PBE+D3 run on MgAgAs-type HfNiSn finished: isotropic shear modulus = 83.1 GPa, isotropic Young's modulus = 207 GPa, isotropic Poisson's ratio = 0.246, elastic constant C11 = 258 GPa, elastic constant C12 = 74.9 GPa, elastic constant C13 = 74.9 GPa; vs measured: shear modulus = 65.9 GPa (half-Heusler, isotropic polycrystal, printed as c44, RUS), Young's modulus = 161.1 GPa (half-Heusler, polycrystal, hot-pressed, RUS), Poisson's ratio = 0.223 (half-Heusler, polycrystal, hot-pressed)
vdW-DF-cx run on perovskite SmScO3 finished: isotropic shear modulus = 87.0 GPa, isotropic Young's modulus = 224 GPa, isotropic Poisson's ratio = 0.287, elastic constant C11 = 305 GPa, elastic constant C12 = 119 GPa, elastic constant C13 = 133 GPa
BLYP run on Ti2SnC MAX phase (P6_3/mmc, no. 194) finished: isotropic shear modulus = 76.6 GPa, isotropic Young's modulus = 189 GPa, isotropic Poisson's ratio = 0.232, elastic constant C11 = 229 GPa, elastic constant C12 = 77.6 GPa, elastic constant C13 = 56.0 GPa; vs measured: shear modulus = 83.9 GPa, Young's modulus = 207.4 GPa, Poisson's ratio = 0.24
revPBE run on MAX-phase Ti2AlN finished: isotropic shear modulus = 115 GPa, isotropic Young's modulus = 275 GPa, isotropic Poisson's ratio = 0.194, elastic constant C11 = 301 GPa, elastic constant C12 = 64.5 GPa, elastic constant C13 = 85.4 GPa; vs measured: shear modulus = 120 GPa (speed of sound), Young's modulus = 277 GPa (ultrasonic pulse echo), Poisson's ratio = 0.18 (MAX phase, hexagonal)
r²SCAN0 run on Ca5(PO4)3F (P6_3/m, no. 176) finished: isotropic shear modulus = 47.2 GPa, isotropic Young's modulus = 122 GPa, isotropic Poisson's ratio = 0.293, elastic constant C11 = 158 GPa, elastic constant C12 = 50.1 GPa, elastic constant C13 = 68.8 GPa; vs measured: shear modulus = 46.6 GPa (fluorapatite, isotropic polycrystal average), Young's modulus = 120 GPa (fluorapatite, mineral, ultrasonic), Poisson's ratio = 0.27 (fluorapatite), C11 = 143.4 GPa (fluorapatite, single crystal, 298 K, natural crystal, ultrasonic pulse superposition), C12 = 45 GPa (apatite), C13 = 56 GPa (apatite)
revPBE+D3 run on Cs2AgBiBr6 (Fm-3m, no. 225) finished: isotropic shear modulus = 9.02 GPa, isotropic Young's modulus = 23.8 GPa, isotropic Poisson's ratio = 0.322, elastic constant C11 = 38.1 GPa, elastic constant C12 = 14.5 GPa, elastic constant C13 = 14.5 GPa; vs measured: Young's modulus = 22.6 GPa, C11 = 40.2 GPa (single crystal, 293 K, Brillouin light scattering), C12 = 19.4 GPa (single crystal, 293 K, Brillouin light scattering)
r²SCAN run on lillianite (Pb3Bi2S6) finished: isotropic shear modulus = 18.7 GPa, isotropic Young's modulus = 49.5 GPa, isotropic Poisson's ratio = 0.326, elastic constant C11 = 90.3 GPa, elastic constant C12 = 34.1 GPa, elastic constant C13 = 25.9 GPa
vdW-DF-cx run on CaB6 (Pm-3m, no. 221) finished: isotropic shear modulus = 82.3 GPa, isotropic Young's modulus = 209 GPa, isotropic Poisson's ratio = 0.268, elastic constant C11 = 435 GPa, elastic constant C12 = 7.9 GPa, elastic constant C13 = 7.9 GPa; vs measured: Young's modulus = 451 GPa (298 K)
vdW-DF3-opt2 run on scheelite-type LiLuF4 finished: isotropic shear modulus = 35.0 GPa, isotropic Young's modulus = 92.8 GPa, isotropic Poisson's ratio = 0.328, elastic constant C11 = 134 GPa, elastic constant C12 = 56.5 GPa, elastic constant C13 = 65.6 GPa
rev-vdW-DF2 run on YbTe (Fm-3m) finished: isotropic shear modulus = 29.9 GPa, isotropic Young's modulus = 71.9 GPa, isotropic Poisson's ratio = 0.201, elastic constant C11 = 113 GPa, elastic constant C12 = 3.6 GPa, elastic constant C13 = 3.6 GPa
r²SCANh run on zinc-blende InP (F-43m) finished: isotropic shear modulus = 35.8 GPa, isotropic Young's modulus = 92.0 GPa, isotropic Poisson's ratio = 0.284, elastic constant C11 = 102 GPa, elastic constant C12 = 55.5 GPa, elastic constant C13 = 55.5 GPa; vs measured: shear modulus = 36.5 GPa (zincblende, isotropic polycrystal average), Young's modulus = 89 GPa, Poisson's ratio = 0.292 (isotropic average of measured elastic constants), C11 = 101.1 GPa (zincblende, 300 K), C12 = 58 GPa (zincblende)
OFR2 run on B2 RuAl (Pm-3m, no. 221) finished: isotropic shear modulus = 113 GPa, isotropic Young's modulus = 289 GPa, isotropic Poisson's ratio = 0.283, elastic constant C11 = 339 GPa, elastic constant C12 = 163 GPa, elastic constant C13 = 163 GPa; vs measured: shear modulus = 106 GPa (polycrystal, experimental column of Table 8), Young's modulus = 271 GPa (polycrystal, experimental column of Table 8), Poisson's ratio = 0.28 (polycrystal, experimental column of Table 8)
r²SCAN run on wolframite InNbO4 finished: isotropic shear modulus = 68.0 GPa, isotropic Young's modulus = 181 GPa, isotropic Poisson's ratio = 0.334, elastic constant C11 = 269 GPa, elastic constant C12 = 151 GPa, elastic constant C13 = 154 GPa
revPBE run on iron pyrite (FeS2) finished: isotropic shear modulus = 130 GPa, isotropic Young's modulus = 302 GPa, isotropic Poisson's ratio = 0.158, elastic constant C11 = 377 GPa, elastic constant C12 = 31.7 GPa, elastic constant C13 = 31.7 GPa; vs measured: shear modulus = 132.5 GPa (pyrite), Young's modulus = 286.8 GPa (pyrite, 298 K, average value), Poisson's ratio = 0.15 (pyrite, isotropic polycrystalline average), C11 = 381.8 GPa (cubic, single crystal), C12 = 31 GPa (pyrite, single crystal, 298 K)
r²SCAN+rVV10 run on δ-Ni2Si finished: isotropic shear modulus = 74.9 GPa, isotropic Young's modulus = 202 GPa, isotropic Poisson's ratio = 0.348, elastic constant C11 = 267 GPa, elastic constant C12 = 166 GPa, elastic constant C13 = 160 GPa; vs measured: Young's modulus = 160.88 GPa
rev-vdW-DF2 run on rock-salt NbC finished: isotropic shear modulus = 210 GPa, isotropic Young's modulus = 513 GPa, isotropic Poisson's ratio = 0.223, elastic constant C11 = 688 GPa, elastic constant C12 = 119 GPa, elastic constant C13 = 119 GPa; vs measured: shear modulus = 188 GPa (B1, 300 K), Young's modulus = 580 GPa, Poisson's ratio = 0.22 (cubic, 293 K), C11 = 620 GPa (rock salt, single crystal), C12 = 200 GPa (rock salt, single crystal)
vdW-DF2 run on hcp Ho finished: isotropic shear modulus = 25.6 GPa, isotropic Young's modulus = 64.1 GPa, isotropic Poisson's ratio = 0.250, elastic constant C11 = 75.0 GPa, elastic constant C12 = 24.0 GPa, elastic constant C13 = 26.0 GPa; vs measured: shear modulus = 26.7 GPa (low reliability), Young's modulus = 67.1 GPa (hcp), Poisson's ratio = 0.26 (hcp), C11 = 76.2 GPa (hcp, single crystal, 300 K), C12 = 25.6 GPa (295 K, measured values compiled by Hearmon), C13 = 21 GPa (single crystal)
SCAN run on hexagonal LuMnO3 (P6_3cm, no. 185) finished: isotropic shear modulus = 83.3 GPa, isotropic Young's modulus = 218 GPa, isotropic Poisson's ratio = 0.306, elastic constant C11 = 253 GPa, elastic constant C12 = 131 GPa, elastic constant C13 = 144 GPa
BLYP run on rock-salt NaF (Fm-3m, no. 225) finished: isotropic shear modulus = 29.5 GPa, isotropic Young's modulus = 72.5 GPa, isotropic Poisson's ratio = 0.228, elastic constant C11 = 88.4 GPa, elastic constant C12 = 22.4 GPa, elastic constant C13 = 22.4 GPa; vs measured: shear modulus = 30.7 GPa, Young's modulus = 79.01 GPa (single crystal), Poisson's ratio = 0.24 (single crystal, 300 K, isotropic average of handbook single-crystal elastic constants), C11 = 97 GPa, C12 = 23.8 GPa
r²SCANh run on zinc-blende GaSb (F-43m) finished: isotropic shear modulus = 36.9 GPa, isotropic Young's modulus = 90.7 GPa, isotropic Poisson's ratio = 0.228, elastic constant C11 = 90.1 GPa, elastic constant C12 = 38.5 GPa, elastic constant C13 = 38.5 GPa; vs measured: shear modulus = 34.2 GPa (isotropic average of measured elastic constants), Young's modulus = 88 GPa (zincblende, isotropic polycrystal average), Poisson's ratio = 0.248 (isotropic average of measured elastic constants), C11 = 88.3 GPa (300 K), C12 = 40.2 GPa
MS2 run on Be (P6_3/mmc, no. 194) finished: isotropic shear modulus = 168 GPa, isotropic Young's modulus = 350 GPa, isotropic Poisson's ratio = 0.0403, elastic constant C11 = 328 GPa, elastic constant C12 = 22.4 GPa, elastic constant C13 = 16.1 GPa; vs measured: shear modulus = 143 GPa (hcp), Young's modulus = 289 GPa (grade I-70A), Poisson's ratio = 0.05 (isotropic), C11 = 292.3 GPa (hcp, single crystal), C12 = 26.7 GPa (hcp, single crystal, 298 K), C13 = 14 GPa (single crystal, 298 K, adiabatic)
r²SCAN run on Ca2CuO3 (Immm, no. 71) finished: isotropic shear modulus = 70.8 GPa, isotropic Poisson's ratio = 0.263, elastic constant C11 = 194 GPa, elastic constant C12 = 38.1 GPa, elastic constant C13 = 51.8 GPa, elastic constant C33 = 277 GPa
revPBE run on BiMn2O5 (Pbam, no. 55) finished: isotropic shear modulus = 63.2 GPa, isotropic Young's modulus = 161 GPa, isotropic Poisson's ratio = 0.270, elastic constant C11 = 131 GPa, elastic constant C12 = 87.8 GPa, elastic constant C13 = 60.4 GPa
HSE06+D3 run on antifluorite Na2S finished: isotropic shear modulus = 20.7 GPa, isotropic Young's modulus = 52.2 GPa, isotropic Poisson's ratio = 0.257, elastic constant C11 = 62.8 GPa, elastic constant C12 = 22.3 GPa, elastic constant C13 = 22.3 GPa; vs measured: C11 = 81.4 GPa (antifluorite), C12 = 33.4 GPa (antifluorite)
MS2 run on BaMnF4 (Cmc2_1, no. 36) finished: isotropic shear modulus = 22.0 GPa, isotropic Young's modulus = 58.5 GPa, isotropic Poisson's ratio = 0.328, elastic constant C11 = 136 GPa, elastic constant C12 = 39.4 GPa, elastic constant C13 = 58.8 GPa
vdW-DF3-opt2 run on orthorhombic CsPbBr3 (Pnma, no. 62) (remark: it relaxed far from the starting structure) finished: isotropic shear modulus = 6.74 GPa, isotropic Young's modulus = 17.9 GPa, isotropic Poisson's ratio = 0.331, elastic constant C11 = 31.9 GPa, elastic constant C12 = 13.4 GPa, elastic constant C13 = 17.3 GPa; vs measured: Young's modulus = 15.8 GPa
revPBE run on chalcopyrite CuGaTe2 finished: isotropic shear modulus = 23.7 GPa, isotropic Young's modulus = 60.1 GPa, isotropic Poisson's ratio = 0.267, elastic constant C11 = 63.9 GPa, elastic constant C12 = 32.8 GPa, elastic constant C13 = 32.5 GPa; vs measured: Young's modulus = 60.4 GPa (chalcopyrite, ultrasound)
HSE06 run on A15 V3Si (Pm-3n) finished: isotropic shear modulus = 68.2 GPa, isotropic Young's modulus = 185 GPa, isotropic Poisson's ratio = 0.355, elastic constant C11 = 312 GPa, elastic constant C12 = 162 GPa, elastic constant C13 = 162 GPa; vs measured: Young's modulus = 213 GPa (ultrasonic), Poisson's ratio = 0.298, C11 = 287.3 GPa (A15, single crystal, 298 K), C12 = 151 GPa (A15, single crystal, 77 K)
vdW-DF2 run on C15 LaAl2 finished: isotropic shear modulus = 39.7 GPa, isotropic Young's modulus = 97.4 GPa, isotropic Poisson's ratio = 0.228, elastic constant C11 = 123 GPa, elastic constant C12 = 28.2 GPa, elastic constant C13 = 28.2 GPa; vs measured: C11 = 144 GPa
vdW-DF-cx run on mullite-type Bi2Ga4O9 finished: isotropic shear modulus = 51.5 GPa, isotropic Young's modulus = 131 GPa, isotropic Poisson's ratio = 0.269, elastic constant C11 = 122 GPa, elastic constant C12 = 71.6 GPa, elastic constant C13 = 56.5 GPa
rVV10 run on Be2C (Fm-3m, no. 225) finished: isotropic shear modulus = 226 GPa, isotropic Young's modulus = 492 GPa, isotropic Poisson's ratio = 0.0887, elastic constant C11 = 566 GPa, elastic constant C12 = 16.0 GPa, elastic constant C13 = 16.0 GPa; vs measured: Young's modulus = 314 GPa (antifluorite, 273 K), Poisson's ratio = 0.1
RPBE run on Mo2BC (Cmcm, no. 63) finished: isotropic shear modulus = 181 GPa, isotropic Young's modulus = 454 GPa, isotropic Poisson's ratio = 0.252, elastic constant C11 = 508 GPa, elastic constant C12 = 196 GPa, elastic constant C13 = 204 GPa; vs measured: Young's modulus = 460 GPa (orthorhombic)